First-principles data

With r2SCAN, we obtain for orthorhombic YbNiIn2 in Cmcm, #63 (-3% uniaxial strain along [010]) a mean atomic volume of 20.4 Å3/atom. As measured, unstrained YbNiIn2 (Cmcm) has a volume of 21.08 Å³/atom (diffraction).
With PBEsol, we obtain for AgF2H in R-3m (+1% biaxial strain in the (0001) plane) an electron effective mass m* of 0.55 mₑ.
Calculations on tetragonal Al2GeSe in I-42d, #122 (at 4 GPa) with WC yield a mean atomic volume of 22.4 Å3/atom.
Calculations on rhombohedral NaYIn2Br6 in R3, #146 with WC yield a calculated minimum direct band gap of 3.255 eV.
Calculations on tetragonal Mn2Co2Pd2GaAl in P-4m2, #115 with PBEsol yield an incompressibility of 182 GPa.
Calculations on monoclinic B6P5As in Cm, #8 with PET-MAD-S 1.6 (machine-learned potential) yield a Hill shear modulus of 150.2 GPa, a Young's modulus (Voigt–Reuss–Hill average) of 345.8 GPa, a Poisson's ratio from the Hill-averaged bulk and shear moduli of 0.151, a theoretical Vickers hardness (H_v, empirical model) of 22.68 GPa, a polycrystalline longitudinal sound velocity of 10.37 km/s and a polycrystalline shear wave velocity of 6.648 km/s.
With PBEsol, we obtain for hexagonal VAu2 in P6/mmm, #191 (remark: not the ground state; doubtful) a lowest optical-branch frequency at the BZ center (negative for an imaginary mode) of 22.70 cm⁻¹.
Calculations on tetragonal Hg2GePbP4 in I-4, #82 with SevenNet-0 (machine-learned potential) (remark: without LO-TO splitting) yield a highest Γ-point phonon frequency of 297 cm⁻¹.
With rSCAN, we obtain for monoclinic Si in C2/m, #12 (+3.6% biaxial strain in the (010) plane) (remark: doubtful) an electron effective mass m* of 0.26 mₑ. As measured, unstrained Si (phase not stated) has an electron mass of 0.19 m_e (lowest value of the anisotropic mass).
Calculations on monoclinic RbLiCuAs in P21/m, #11 (+2% biaxial strain in the (001) plane) with DSH yield a calculated band gap E_g of 1.70 eV.
With LDA, we obtain for hexagonal Hf3IrPdIn3 in P-6, #174 (on the lattice of Ti3IrPdIn3) a calculated band gap E_g of 0.00 eV.
With LDA, we obtain for ZnAsP in P3m1 (on the lattice of ZnSbP) a density of electronic states g(E) within roughly 0.2 eV on either side of the Fermi level of 0.352 states/eV per atom and an avg. Fermi velocity v_F of 7.840 10⁵ m/s.